Within PET-OMat-S (machine-learned potential), CaHfMn4Si4 (space group C2/m) is found to have a mean atomic volume of 15.0 Å³/atom. Within rev-vdW-DF2, trigonal ordered MoSe$_{0.25}$Te$_{1.75}$ (space group P3m1, no. 156) is found to have a mean atomic volume of 24.7 Å³/atom. Cs2Ge2Br3I3 (space group Cm) was studied in DFT (PBEsol), where its mean atomic volume equals 37.5 Å³/atom. Within r2SCAN meta-GGA, trigonal InGa$_{5}$As$_{6}$ (space group P3m1, no. 156) (uniaxial strain ∥ [0001]: -2%) is found to have a mean atomic volume of 23.4 Å³/atom. Within DFT (PBE), ScBi2TiO6 (space group R3) is found to have a mean atomic volume of 13.3 Å³/atom. Within DFT (PBE), tetragonal cobalt difluoride (space group P4$_{2}$/mnm, no. 136) (-1.2% (001) biaxial strain) is found to have a mean atomic volume of 11.9 Å³/atom. In experiments on unstrained CoF2 (P42/mnm), the volume is 11.68 Å³/atom (diffraction). Within PBE+D3(BJ), beta-gold monoselenide (initial space group C2/m, form 1) is found to have a mean atomic volume of 22.3 Å³/atom. Experimentally, it has a volume of 23.02 Å³/atom (diffraction). Within PBE+U, rhombohedral Sr$_{3}$RhFeO$_{6}$ (space group R-3c, no. 167) is found to have a mean atomic volume of 13.7 Å³/atom. tetragonal ordered Si$_{0.5}$Sn$_{0.5}$ (space group I-4m2, no. 119) was studied in r2SCAN meta-GGA, where its mean atomic volume equals 21.5 Å³/atom. LiMg (space group P-6m2) was studied in DFT (PBE), where its mean atomic volume equals 21.3 Å³/atom. orthorhombic NbRu$_{2}$IrO$_{8}$ (space group Imm2, no. 44) was studied in r2SCAN+D3(BJ)-ATM, where its mean atomic volume equals 10.8 Å³/atom. tetragonal ordered BaZr$_{0.5}$Ti$_{0.5}$O$_{3}$ (space group P4mm, no. 99) was studied in SevenNet-0+D3(BJ) (machine-learned potential), where its mean atomic volume equals 14.2 Å³/atom. orthorhombic CaZn$_{2}$Cu$_{3}$ (space group Cmmm, no. 65) (uniaxial strain ∥ [100]: -3%) was studied in DFT (PBEsol), where its mean atomic volume equals 15.2 Å³/atom. Within PET-OMAD-S+D3(BJ) (machine-learned potential), Si2GeN4 (space group P21/m) (+2% uniaxial strain along [010]) is found to have a mean atomic volume of 11.1 Å³/atom. Within DFT (PBE), trigonal PbSiC$_{2}$ (space group P3m1, no. 156) (P3m1 ordering, 38% unlike pairs) is found to have a mean atomic volume of 14.4 Å³/atom. Within rVV10, WMoSe2Te2 (space group P3m1) (+1.5% biaxial strain in the (0001) plane) is found to have a mean atomic volume of 24.4 Å³/atom.